Computed values

r2SCAN0 predicts that CsPO3 (space group P-421c) has a computed minimum vertical gap between the valence and conduction bands of 8.30 eV, a crystallographic density Dx of 3.82 g cm⁻³ and an energy above the lowest-energy combination of other phases of 18 meV atom⁻¹.

As measured, MgGeO3 (Pbca) has an optical gap of 5.68 eV (polycrystal, 295 K, diffuse reflectance). DFT (r2SCAN) predicts that MgGeO3 (space group R3c) has a computed minimum vertical gap between the valence and conduction bands of 3.68 eV.

r2SCAN+U predicts that Mg3V2O5 (space group Immm) has a computed minimum vertical gap between the valence and conduction bands of 2.41 eV.

r2SCAN+rVV10 predicts that TiTeF8 (space group Pca21) has a computed minimum vertical gap between the valence and conduction bands of 4.13 eV.

hybrid DFT (HSE06) predicts that Pr2B4O8ICl (space group P1) (remark: 4f levels left out) has a computed minimum vertical gap between the valence and conduction bands of 5.12 eV.

HSEsol gives Li4HgS3 (space group P-4m2) a computed minimum vertical gap between the valence and conduction bands of 2.20 eV, a crystallographic density Dx of 3.84 g cm⁻³ and an energy above the lowest-energy combination of other phases of 22 meV atom⁻¹.

r2SCAN+U gives BaV2O5(OH) (space group Pm) a computed minimum vertical gap between the valence and conduction bands of 1.40 eV.

hybrid DFT (HSE06) gives Be2O(NO3)2 (space group Pa-3) a computed minimum vertical gap between the valence and conduction bands of 3.26 eV, a crystallographic density Dx of 2.38 g cm⁻³ and an energy above the lowest-energy combination of other phases of 188 meV atom⁻¹.

HSEsol predicts that Al2GeS (space group I-42d) has a computed minimum vertical gap between the valence and conduction bands of 2.05 eV, a bandgap calculated with spin–orbit coupling (SOC) of 1.66 eV, a crystallographic density Dx of 3.06 g cm⁻³ and an energy above the lowest-energy combination of other phases of 52 meV atom⁻¹.

r2SCAN+U gives Gd2VO5 (space group P21/m) a computed minimum vertical gap between the valence and conduction bands of 1.81 eV.

r2SCAN+U predicts that InAl2TiO6 (space group R32) has a computed minimum vertical gap between the valence and conduction bands of 3.50 eV.

hybrid DFT (HSE06) gives VSCl (space group I41md) a computed minimum vertical gap between the valence and conduction bands of 2.03 eV.

r2SCAN+U gives Ba2Ni2O5 (space group Aea2) a computed minimum vertical gap between the valence and conduction bands of 1.83 eV.

HSEsol gives Cs2Zn2Sb4Te9 (space group C2/m) a computed minimum vertical gap between the valence and conduction bands of 1.04 eV, a bandgap calculated with spin–orbit coupling (SOC) of 0.85 eV, a crystallographic density Dx of 5.58 g cm⁻³ and an energy above the lowest-energy combination of other phases of 33 meV atom⁻¹.

r2SCAN+rVV10 predicts that GaReI6 (space group P-1) has a computed minimum vertical gap between the valence and conduction bands of 1.05 eV.

hybrid DFT (HSE06) predicts that Fe2W2O9 (space group P21/m) has a computed minimum vertical gap between the valence and conduction bands of 2.97 eV.

hybrid DFT (HSE06) predicts that Sr7Sc6ZrO18 (space group R-3) has a computed minimum vertical gap between the valence and conduction bands of 4.96 eV.

HSE06+D3 predicts that C28H2O10N28S4 (space group C2/m) has a computed minimum vertical gap between the valence and conduction bands of 3.28 eV, a crystallographic density Dx of 1.82 g cm⁻³ and an energy above the lowest-energy combination of other phases of 475 meV atom⁻¹.

DFT (r2SCAN) gives Zr2TiN4 (space group Pca21) (no spin) a computed minimum vertical gap between the valence and conduction bands of 0.49 eV.

hybrid DFT (HSE06) gives Bi4IrO9 (space group R-3c) a computed minimum vertical gap between the valence and conduction bands of 1.34 eV.

hybrid DFT (HSE06) gives Li2CoP4O12 (space group P-1) a computed minimum vertical gap between the valence and conduction bands of 5.08 eV, a crystallographic density Dx of 2.52 g cm⁻³ and an energy above the lowest-energy combination of other phases of -4 meV atom⁻¹.

r2SCAN+U gives Fe2VO4 (space group P21/m) a computed minimum vertical gap between the valence and conduction bands of 0.86 eV.

hybrid DFT (HSE06) gives PbGe2O6 (space group P321) a computed minimum vertical gap between the valence and conduction bands of 1.88 eV.

DFT (r2SCAN) gives Y4GaN5 (space group Cmcm) a computed minimum vertical gap between the valence and conduction bands of 1.43 eV.